DFT results

- titanium diselenide [P21/c, #14]: CHGNet 0.3.0 (machine-learned potential) (remark: without LO-TO splitting) highest-frequency Γ mode without LO–TO splitting 236 cm^-1
- Ba2InBiO6 [R-3]: DFT (PBEsol) mean atomic volume 15.0 A^3/atom
- Sc2ZrIn [P4/mmm, #123]: DFT-LDA Debye temperature from elastic wave velocities 332.6 K
- yttrium sesquiselenide [R-3m, #166], in the Sc2Se3 lattice: HSE06+D3 calculated electronic band gap 1.98 eV
- Ba2As [Fm-3m, #225]: r2SCAN meta-GGA mean atomic volume 40.2 A^3/atom; vs measured: Ba2As (I4/mmm): volume = 38.07 Å³/atom (diffraction)
- HgPbS [P3m1]: DFT (PBEsol) heat of formation -0.23 eV atom⁻¹
- MgCd2Sn2Te5 [I-4m2, #119]: HISS mean atomic volume 38.3 A^3/atom
- AgSnF6 [P-1, #2], +3% (001) biaxial strain: DFT-LDA (remark: without LO-TO splitting) highest-frequency Γ mode without LO–TO splitting 545 cm^-1